WC gives fluorite-type PtAl2 ((110) plane strained biaxially by +0.8%) an electronic DOS in a window of about ±0.2 eV centered on the Fermi energy of 0.393 states/eV per atom and an average band velocity magnitude at E_F of 9.863 10⁵ m/s. r²SCAN predicts that trigonal WAlN2 in No. 156 has a volume per atom of 11.1 A^3/atom. LDA predicts that D022 TaAl3 in No. 139 has an electronic DOS in a window of about ±0.4 eV centered on the Fermi energy of 0.190 states/eV per atom. PBEsol gives body-centered cubic V (12 GPa) a volume per atom of 12.3 A^3/atom. Measurements on V (Im-3m) at ambient pressure find a volume of 13.89 Å³/atom (diffraction). EAM (force field) predicts that AlMo3 in P4/mmm (remark: doubtful: it relaxed to a cell whose proportions differ from the given one's by over 8%) has a volume per atom of 16.0 A^3/atom. PBEsol predicts that layered LiCoO2 in No. 166 (1.5 GPa) has a cell length a of 2.808 Å, a lattice constant c of 13.75 Å, a crystallographic density D_x of 5.193 g/cm³, a nearest-neighbor distance averaged over all atoms of 1.947 Å, a shortest O nearest-neighbour distance of 1.905 Å and a d_max from O to its first coordination shell of 2.072 Å. Experimentally, LiCoO2 (R-3m) at ambient pressure has a = 2.816, c = 14.08 Å (powder X-ray diffraction) and a density of 5010 kg/m³ (298 K). GW (G0W0 from PBEsol) gives beta-cristobalite SiO2 in No. 122 ((001) plane strained biaxially by +1%) a calculated E_g of 8.95 eV. In experiments on unstrained SiO2 (phase not stated), the band gap is 9.0 eV (indirect). r²SCAN gives trigonal CsAu3S2 in No. 164 a crystallographic density D_x of 7.265 g/cm³, a nearest-neighbor distance averaged over all atoms of 2.576 Å, a cell length a of 6.320 Å, a lattice constant c of 5.206 Å and an average distance from the S site to its 3 nearest neighbors of 2.325 Å. Measurements on it find a = 6.192, c = 5.08 Å (diffraction). PBEsol predicts that gray tin (Sn) (ε_[111] = -1%, uniaxial) (remark: without LO-TO splitting) has a highest Γ-point phonon frequency of 184 cm-1. Measurements on Sn (diamond cubic (alpha-Sn), Fd-3m) find a highest zone-centre phonon of 198 cm⁻¹ (film, 300 K, Raman spectroscopy). r²SCAN predicts that Cd2HgSeTe2 in I-4m2 has a conduction-band effective mass of 0.04 mₑ. PET-OMAD-S (machine-learned potential) gives MgO a polycrystalline shear modulus in the Voigt-Reuss-Hill approximation of 126.8 GPa, an aggregate Young's modulus Y (VRH) of 302.2 GPa, an elastic constant C11 of 295.9 GPa, an elastic constant C12 of 97.24 GPa, an elastic constant C44 of 149.3 GPa and a ν_H of 0.192. As measured, MgO (Fm-3m) has a shear modulus of 130.2 GPa (periclase (rocksalt), 298 K, adiabatic), a Young's modulus of 320 GPa (cubic), a C11 of 297.08 GPa (single crystal, 298 K), a C12 of 91 GPa (rock-salt), a C44 of 156.13 GPa (single crystal, 298 K) and a Poisson's ratio of 0.18 (298 K). PBEsol gives c-BAs a conduction-band effective mass of 0.29 mₑ. LDA gives MoTaC2 in P-3m1 (on the lattice of MoVC2) a calculated E_g of 0.00 eV. HSE03 gives α-CuGaO2 a calculated E_g of 2.17 eV. Experimentally, it has a band gap of 2.55 eV (powder, optical absorption). MACE-MPA-0 (machine-learned potential) predicts that tetragonal IrAgCu2 in No. 123 has a formation energy from the elements of 0.18 eV per atom. PBEsol predicts that rhombohedral Ba2N in No. 166 has a product of resistivity and electron mean free path in the ab plane of 22.18 10⁻¹⁶ Ω m² and a ρλ product along [001] of 82.74 10⁻¹⁶ Ω m². PBEsol predicts that ScAu2Al in Fm-3m (on the lattice of ScAu2In) has a nearest-neighbor distance averaged over all atoms of 2.895 Å and an average distance from the Al site to its 8 nearest neighbors of 2.895 Å. PBE predicts that tetragonal Zn2STe in No. 115 has a calculated E_g of 0.99 eV. Experimentally, ZnS0.5Te0.5 (alloy) has a band gap of 2.36 eV. r²SCAN gives CsCl-type TaMo a room-temperature resistivity of 4.8 uOhm cm. PBEsol gives CdTe (1 GPa) a compression modulus of 46 GPa. Experiment gives CdTe (cubic, F-43m) at ambient pressure a bulk modulus of 42.4 GPa (298 K). optB86b-vdW predicts that AlB2-type TaB2 has an electronic DOS in a window of about ±0.2 eV centered on the Fermi energy of 0.334 states/eV per atom, an average band velocity magnitude at E_F of 8.719 10⁵ m/s, an unscreened plasma energy averaged over polarisation directions of 9.009 eV, a free-carrier plasma energy in the ab plane of 8.948 eV, an unscreened plasma frequency along c of 9.130 eV and a mean ρ_0 × λ over crystal directions of 5.848 10⁻¹⁶ Ω m². PBEsol predicts that rhombohedral YScIn2N4 in No. 160 has a cell length a of 3.314 Å, a lattice constant c of 31.92 Å, a crystallographic density D_x of 6.886 g/cm³ and a nearest-neighbor distance averaged over all atoms of 2.310 Å. BLYP predicts that trigonal ScInGaN3 in No. 156 ((0001) plane strained biaxially by +2.25%) has a volume per atom of 12.5 A^3/atom. PBE+D3(BJ) predicts that rhombohedral CdGeN2 in No. 166 (in the unit cell of ZnGeN2) has a calculated smallest direct gap of 1.637 eV.